[HSE] chromite (FeCr2O4): computed band-gap energy = 0.0 eV [experiment: FeCr2O4 (Fddd): band gap 2.5 eV (single crystal, 10 K, optical conductivity onset from reflectivity)]
[GGA-PBE] MgGaSe2I [P2/m]: V/N = 29 Å³/atom
[optB88-vdW] GaIn3O6 [Pm], +1% uniaxial strain along [100]: m_e* = 0.15 m0
[r²SCAN+D3(BJ)-ATM] S (sulfur) [P3121]: V/N = 25 Å³/atom [experiment: S (Fddd): volume 25.78 Å³/atom (diffraction)]